Within r2SCAN+U, Mg<sub>11</sub>Mn<sub>2</sub>O<sub>13</sub> (Immm, orthorhombic) is found to have a volume of 9.6 Å³ per atom. TaNb<sub>2</sub>AlB<sub>8</sub> (0001) (P6/mmm, hexagonal) was studied in r2SCAN, where its surface energy equals 1.34 J/m². Within r2SCAN+rVV10, Au<sub>7</sub>Zn (Fm-3m, cubic) is found to have a shear modulus of 18 GPa and a Young's modulus of 53 GPa. 6H-Ba<sub>3</sub>SmIr<sub>2</sub>O<sub>9</sub> was studied in r2SCAN, where its density equals 8.09 g/cm³, its energy above competing phases equals -3 meV/atom and its states at Fermi level equals 0.29 per eV per atom. Within r2SCAN0, SrZr<sub>7</sub>SbO<sub>16</sub> (P1, triclinic) is found to have a formation energy of -3.48 eV per atom. B2 CoAl (210) (Pm-3m, cubic) (slab: large) was studied in RPBE, where its adsorption energy of N by RPBE equals -1.15 eV, its adsorption energy of O by RPBE equals -1.02 eV and its adsorption energy of N less that of O by RPBE equals -0.127 eV. Within r2SCAN, Ge<sub>2</sub>SiO<sub>6</sub> (C2/c, monoclinic) is found to have a volume of 14.7 Å³ per atom. Ba2CrMoO6 (Fm-3m) was studied in r2SCAN, where its largest atomic moment equals 2.26 μB, its magnetisation equals 0.18 T, its size of the spin polarisation at Fermi level equals 100 % and its lead of parallel spins over the best other order equals 128 meV per magnetic atom. Cu<sub>2</sub>CdSnSe<sub>2</sub>S<sub>2</sub> (C2, monoclinic) was studied in HSE06, where its theoretical band gap equals 0.88 eV. Within r2SCAN+rVV10, CaMgPd (Pnma, orthorhombic) is found to have a bulk modulus of 56 GPa. Within r2SCAN+rVV10, K6BeO4 (P63mc) is found to have a net magnetic moment of 0.00 μB per atom. Within r2SCAN, moganite (SiO<sub>2</sub>) (C2/c, monoclinic) is found to have a shear modulus of 29 GPa and a Young's modulus of 64 GPa. In the lab, SiO2 (P3221) shows a Young's modulus of 95.6 GPa (single crystal, Hill average of measured single-crystal constants). In the lab, SiO2 (amorphous, vitreous) shows a shear modulus of 31 GPa (298 K).